DFT results

Within hybrid DFT (HSE06), HfTi2VO8 (Pm, monoclinic) (remark: doubtful) is found to have a calculated widest gap near the Fermi level of 2.741 eV.
A neutral In vacancy in Cu2InAlO4 (Pnnm) (32-atom cell, from the pure elements) was studied in DFT (r2SCAN) (remark: doubtful: it includes the strain energy of another functional's geometry), where its formation energy equals 6.17 eV.
Within PBE+D3(BJ), BiSbSeTe2 (R3m, rhombohedral) is found to have a volume of 30.7 Å³ per atom.
Within DFT (PBEsol), a Ni-for-Co substitution (site 3 of 3) in FeCo5 (P-6m2, hexagonal) (doped with 5% nickel) is found to have a density of states within about 0.4 eV of the Fermi level of 1.154 states/eV per atom, a spin polarisation near the Fermi level of -29.24 %, a net spin moment of the cell of 39.11 μB and a largest spin moment on one atom of 2.170 μB.
Within DFT (r2SCAN), neutral N in an interstitial position in Nb2CrB2 (P4/mbm, tetragonal) (relative to the pure elements, supercell of 30 atoms) (remark: doubtful: it includes the strain energy of another functional's geometry) is found to have a formation energy of -0.75 eV.
Within DFT-LDA, neutral antisite In on the P sublattice (site 2 of 2) in In3P2As (P3m1, trigonal) (relative to the pure elements, supercell of 24 atoms) (remark: doubtful) is found to have a formation energy of 1.99 eV.
Within DFT (PBEsol), a Cd-for-Al substitution in MoAlB MAB phase (Cmcm, orthorhombic) (on 1 of 10 sublattice sites) is found to have a lattice constant a of 3.187 Å, a lattice constant b of 14.18 Å, a lattice constant c of 3.097 Å, a mean distance from the doped site to its nearest neighbour of 2.475 Å and a change in volume per atom of 1.567 %.
Within DFT (PBEsol), neutral antisite Al on the Se sublattice in a sheet of ordered AlSe0.5S0.5 (supercell size: 36 atoms) is found to have a net spin moment of the cell of 1 μB and a largest spin moment on one atom of 0.061 μB.
A neutral Hf monovacancy (6-fold site) in Hf3Si2 (P4/mbm, tetragonal) (Hf-rich limit, 30-atom supercell) was studied in PET-OMAD-S (machine-learned potential), where its formation energy equals 3.85 eV.
Within PET-OMat-S (machine-learned potential), Mn4Cu (R-3m, rhombohedral) is found to have a formation energy of 0.08 eV per atom.
Neutral antisite Ge on the Si sublattice (site 2 of 2) in ordered Ge0.25Si0.75O2 (Cmmm, orthorhombic) (relative to the pure elements, supercell of 24 atoms) was studied in DFT-LDA (remark: doubtful: it includes the strain energy of another functional's geometry), where its formation energy equals 3.58 eV.
a W2MoSi6(100) slab (C2/m, monoclinic) (7.8 Å slab) was studied in DFT (r2SCAN), where its calculated band gap equals 0.00 eV.
When TiCu (P4/mmm) is measured, the volume is 14.08 Å³/atom (diffraction). TiCu (P-6m2, hexagonal) was studied in DFT (PBE), where its volume equals 14.5 Å³ per atom.
Within DFT (r2SCAN), Hf2Ti2C3N (R-3m, rhombohedral) is found to have a density of states within about 0.4 eV of the Fermi level of 0.206 states/eV per atom.
Measurements on Y (P63/mmc) find a work function of 3.1 eV (photoelectric measurement). a hcp yttrium(10-10) slab (15.6 Å slab) was studied in DFT (r2SCAN), where its work function equals 3.42 eV.
Within DFT (PBEsol), a Cu2Sb-type manganese aluminum germanide(100) slab (P4/nmm, tetragonal) (3.8 Å slab) is found to have a density of states within about 0.2 eV of the Fermi level of 0.821 states/eV per atom, a spin polarisation near the Fermi level of -32.65 % and a largest spin moment on one atom of 2.760 μB.
The (100) surface of TiRuO4 (Cmmm) (9.7 Å film) was studied in DFT (PBEsol), where its density of states within about 0.2 eV of the Fermi level equals 0.789 states/eV per atom.
GeSnSi2O8 (Immm, orthorhombic) was studied in DFT (PBE), where its mean electronic relative permittivity equals 4.063 and its long-wavelength refractive index (mean over directions) equals 2.016.
Si substituting for Ga (site 1 of 2) in Ga2AlP3 (P3m1) (1 in 8) was studied in DFT (PBEsol), where its substitution energy equals 1.21 eV.
a LaGeSi(100) slab (I-4m2, tetragonal) (6.4 Å slab) was studied in DFT (PBE), where its surface energy equals 0.91 J/m².
Within DFT (PBE), neutral antisite Cd on the Te sublattice (next to 2 Cd and 2 Zn) in MgCdZn2Te4 (P-4m2, tetragonal) (supercell size: 32 atoms) is found to have a mean outward shift of the defect site's first shell of neighbours of 0.038 Å and a largest shift of a host atom of 0.091 Å.
Within DFT (PBEsol), ZrTi2N3 (Immm, orthorhombic) is found to have a density of states within about 0.4 eV of the Fermi level of 0.411 states/eV per atom, a shear modulus (Hill average) of 174.2 GPa, a Young's modulus (Hill average) of 432.5 GPa and a Poisson's ratio (Hill average) of 0.242.
Within DFT (PBEsol), Li6AgZn (R-3m, rhombohedral) is found to have a density of states within about 0.2 eV of the Fermi level of 0.441 states/eV per atom, an elastic constant C11 of 44.40 GPa, an elastic constant C12 of 20.31 GPa, an elastic constant C13 of 13.88 GPa, an elastic constant C33 of 51.49 GPa and an elastic constant C44 of 5.96 GPa.
a NaCrSe2(11-20) slab (R-3m, rhombohedral) (5.6 Å slab) was studied in DFT (r2SCAN), where its mean distance to the nearest neighbour equals 2.587 Å, its distance between the film's outermost nuclei equals 4.247 Å and its shortest distance between two atoms equals 2.440 Å.
Within WC, a fcc rhodium(001) slab (11.5 Å slab) is found to have a density of states within about 0.2 eV of the Fermi level of 1.512 states/eV per atom.
Within WC, HfTi3S2O6 (C2/m) is found to have a formation energy of -2.73 eV per atom.
In the lab, CdSe (hexagonal, P63mc) shows an electron affinity of 4.95 eV. Within DFT (PBE), a wurtzite cadmium selenide(11-20) slab (4.3 Å slab) is found to have an electron affinity of 3.74 eV.
A Sn-for-In substitution in ScInO3 (R3c, rhombohedral) (on 1 of 8 sublattice sites) was studied in DFT (PBEsol), where its substitution energy equals 1.09 eV.
Within PW91, a VMnC(100) slab (I-4m2, tetragonal) (7.9 Å slab) (remark: doubtful: it includes the strain energy of another functional's geometry) is found to have a surface energy of 2.02 J/m².
PtPdNi2Si4 (Pm, monoclinic) was studied in BLYP, where its formation energy equals -0.36 eV per atom.
As measured, unstrained RbMnSb (P4/nmm) has an ordered moment of 4.22 μB (powder, for Mn, 9.9 K, neutron diffraction). Within DFT (PBEsol), RbMnSb (P4/nmm, tetragonal) (biaxially strained by -1.5% in the ordered crystal's own (001) plane) is found to have a largest spin moment on one atom of 3.737 μB.
In the lab, CoCl2 (R-3m) shows an optical gap of 3.35 eV (single crystal, charge-transfer absorption edge). Within vdW-DF-cx, CdCl2-type cobalt chloride is found to have a calculated band gap of 0.00 eV.